{"formula": "trigonal TaSi2CGe2", "sg": "P3m1", "case": "-1.5% biaxial strain in the (0001) plane", "xc": "MACE-MPA-0 (machine-learned potential)", "energy relative to the unstrained cell [meV/atom]": 2.488, "mean in-plane stress, positive in tension [GPa]": -1.477}
{"formula": "hexagonal zinc germanium nitride (ZnGeN2)", "sg": "P-6m2", "xc": "PBE+D3(BJ)", "density [g/cm³]": 5.336, "mean distance to the nearest neighbour [Å]": 1.878, "lattice constant a [Å]": 3.253, "lattice constant c [Å]": 5.638, "mean distance from the Ge site to its 3 nearest neighbours [Å]": 1.878}
{"formula": "monoclinic CoNi3GeSi3", "sg": "Pm", "case": "+2% biaxial strain in the (010) plane", "xc": "MACE-MPA-0 (machine-learned potential)", "volume [Å³/atom]": 12.4}
{"formula": "Sb2Te3", "sg": "R-3m", "case": "+1% biaxial strain in the (0001) plane", "xc": "PET-OMat-S+D3(BJ) (machine-learned potential)", "volume [Å³/atom]": 32.0, "expt.": "unstrained Sb2Te3 (R-3m): volume = 31.24 Å³/atom (diffraction)"}
{"formula": "KLaZr2O6", "sg": "P4/mmm", "xc": "SevenNet-0 (machine-learned potential)", "lowest optical phonon at the zone centre (negative if imaginary) [cm⁻¹]": -82.75}
{"formula": "trigonal ordered GaP0.5As0.5", "sg": "P3m1", "case": "on the lattice of In2PAs", "xc": "PET-OMAD-S (machine-learned potential)", "shear modulus (Hill average) [GPa]": 30.14, "Young's modulus (Hill average) [GPa]": 63.23, "elastic constant C11 [GPa]": 64.46, "elastic constant C12 [GPa]": 4.69, "elastic constant C13 [GPa]": 0.15, "elastic constant C33 [GPa]": 71.45}
{"formula": "Ga3InSb4", "sg": "P3m1", "xc": "DFT (PBEsol)", "formation energy [eV/atom]": -0.09}
{"formula": "hcp copper", "case": "started as P-3m1", "xc": "r2SCAN+D3(BJ)", "remark": "doubtful: it includes the strain energy of another functional's geometry", "energy relative to the hcp structure [meV/atom]": 0.050}
{"formula": "HfZrW3Ti3Si8", "sg": "Pmm2", "case": "+1.2% biaxial strain in the (001) plane", "xc": "PET-OMAD-S (machine-learned potential)", "volume [Å³/atom]": 15.4}
{"formula": "β-FeB", "sg": "Pnma", "xc": "DFT (PBE)", "density of states within about 0.2 eV of the Fermi level [states/eV per atom]": 0.799, "spin polarisation near the Fermi level [%]": -71.49, "largest spin moment on one atom [μB]": 1.238, "expt.": "ordered moment = 1.1 μB (for Fe, 4 K, magnetisation)"}
{"formula": "monoclinic ordered Al0.25Ga0.75N", "sg": "Pc", "xc": "GLLB-SC", "hole mass (harmonic mean over directions) [m_e]": 0.473}
{"formula": "trigonal YYbAl2O6", "sg": "P-3m1", "case": "+2.4% shear strain between [1-100] and [0001]", "xc": "DFT (PBEsol)", "mean distance to the nearest neighbour [Å]": 1.924, "shortest distance from Y to its first shell of neighbours [Å]": 2.225, "longest distance from Y to its first shell of neighbours [Å]": 2.246}
{"formula": "Li8VO6", "sg": "R-3", "case": "-2% biaxial strain in the (0001) plane", "xc": "SCAN", "magnetic moment [μB/atom]": 0.07}
{"formula": "Sc2In3Ga3O12", "sg": "R3", "xc": "RPBE", "remark": "doubtful: it includes the strain energy of another functional's geometry", "formation energy [eV/atom]": -1.94}
{"formula": "hexagonal Ti3Ni3GeSi2", "sg": "P-62m", "xc": "MACE-MPA-0 (machine-learned potential)", "shear modulus (Hill average) [GPa]": 71.49, "Young's modulus (Hill average) [GPa]": 185.0, "elastic constant C11 [GPa]": 216.8, "elastic constant C12 [GPa]": 87.64, "elastic constant C13 [GPa]": 131.8, "elastic constant C33 [GPa]": 218.7}
{"formula": "In4TeSe2S", "sg": "P3m1", "xc": "r2SCAN+D3(BJ)", "calculated band gap [eV]": 0.62}
{"formula": "SnGe3Si2N8", "sg": "Pm", "case": "+0.8% uniaxial strain along [010]", "xc": "SevenNet-0 (machine-learned potential)", "energy relative to the unstrained cell [meV/atom]": 0.729, "uniaxial stress, positive in tension [GPa]": 2.341}
{"formula": "rhombohedral Ca3Mg3Gd2", "sg": "R-3m", "case": "-1.2% biaxial strain in the (0001) plane", "xc": "DFT (PBEsol)", "remark": "doubtful", "density of states within about 0.2 eV of the Fermi level [states/eV per atom]": 1.509, "spin polarisation near the Fermi level [%]": -26.35}
{"formula": "monoclinic ordered GeS0.5Se0.5", "sg": "P21/m", "case": "-1.6% uniaxial strain along [100]", "xc": "DFT (PBEsol)", "hole mass (harmonic mean over directions) [m_e]": 0.412}
{"formula": "trigonal ZrVN2", "sg": "P-3m1", "xc": "DFT (PBE)", "remark": "doubtful", "volume [Å³/atom]": 10.8}
{"formula": "rock-salt silver chloride", "xc": "DFT (LDA)", "remark": "without LO-TO splitting", "highest zone-center phonon [cm-1]": 131, "expt.": "highest zone-centre phonon = 119 cm⁻¹ (25 K, far-infrared reflection)"}
{"formula": "trigonal Ge2Sn", "sg": "P3m1", "xc": "PET-MAD-S 1.6 (machine-learned potential)", "volume [Å³/atom]": 27.1}
{"formula": "tetragonal Zr2HfCN2", "sg": "I4/mmm", "xc": "PET-OMat-S (machine-learned potential)", "volume [Å³/atom]": 12.3}
{"formula": "orthorhombic TiWO5", "sg": "Pmn21", "case": "+1.2% biaxial strain in the (001) plane", "xc": "DFT (r2SCAN)", "lattice constant a [Å]": 3.837, "lattice constant b [Å]": 3.920, "lattice constant c [Å]": 12.46, "density [g/cm³]": 5.524, "mean distance to the nearest neighbour [Å]": 1.807, "shortest distance from O to its first shell of neighbours [Å]": 1.695}
{"formula": "SnSSe", "case": "2D sheet", "xc": "DFT (PBE)", "calculated band gap [eV]": 0.90}
{"formula": "tetragonal Sr2CoVO6", "sg": "P4/mmm", "case": "at 8 GPa", "xc": "DFT (PBEsol)", "density of states within about 0.2 eV of the Fermi level [states/eV per atom]": 0.401, "spin polarisation near the Fermi level [%]": -61.80}
{"formula": "LaSi2TaO8", "sg": "I-4m2", "case": "at 2.5 GPa", "xc": "DFT (r2SCAN)", "calculated band gap [eV]": 3.46}
{"formula": "NiO", "case": "sheet, +1.5% biaxial strain in its plane", "xc": "HSE03", "remark": "doubtful: this k-mesh is coarse for a metal", "work function [eV]": 4.82}
{"formula": "cubic Zn3Bi2", "sg": "Pn-3m", "xc": "DFT (LDA)", "density of states within about 0.2 eV of the Fermi level [states/eV per atom]": 0.215}
{"formula": "cubic Ti6IrAu", "sg": "Pm-3", "xc": "DFT (PBEsol)", "lattice constant a [Å]": 4.998, "density [g/cm³]": 8.994, "mean distance to the nearest neighbour [Å]": 2.544, "shortest distance from Ti to its first shell of neighbours [Å]": 2.460, "longest distance from Ti to its first shell of neighbours [Å]": 3.061}
{"formula": "monoclinic ordered In0.8Ga0.2P0.6Sb0.4", "sg": "Cm", "xc": "DFT (PBEsol)", "lowest optical phonon at the zone centre (negative if imaginary) [cm⁻¹]": 28.29}
{"formula": "tetragonal TiMoRu3Ir3", "sg": "P4mm", "xc": "WC", "density of states within about 0.2 eV of the Fermi level [states/eV per atom]": 0.829}